Computed values

| Crystal | Symmetry | System | Theory | Result | experiment |
|---|---|---|---|---|---|
| ScNbO4 (scandium niobate) | Pnc2 | at the lattice parameters of AlNbO4 | DFT-r2SCAN | calculated band gap 3.62 eV | unstrained ScNbO4 (monoclinic wolframite-type, P2/c): band gap 4.8 eV (powder, UV-vis diffuse reflectance) |
| NaAgGa2S4 | I-4 | - | vdW-DF3-opt2 | m_e* 0.19 m_e | - |